Ba2AgSb in Fm-3m
functional: PBE
energy of formation: -0.7 eV/atom

Ag3 Co1 in Pm-3m
functional: MACE-MPA-0 (machine-learned potential)
remark: not the ground state
energy of formation: 0.4 eV/atom

Pb2 S1 Se3 Sn2 in I4/mmm
functional: PET-OMAD-S (machine-learned potential)
energy of formation: -0.5 eV/atom

monoclinic copper germanium sulfide
functional: PBEsol
energy of formation: -0.4 eV/atom
experimental value: formation enthalpy = -214 kJ/mol, or -0.369 eV per atom (by electromotive force measurements)

CuIr3 in Pm-3m
functional: r²SCAN
remark: doubtful: it includes the strain energy of another functional's geometry
energy of formation: 0.2 eV/atom

Cu3Ni3Se5S in P3m1
functional: SevenNet-l3i5 (machine-learned potential)
energy of formation: -0.2 eV/atom

Cd1 S3 Te2 Zn4 in R3m
functional: PBE
energy of formation: -0.6 eV/atom

Al1 B1 Ga2 N1 P3 in Pm
functional: PBE
remark: doubtful: it includes the strain energy of another functional's geometry
energy of formation: -0.4 eV/atom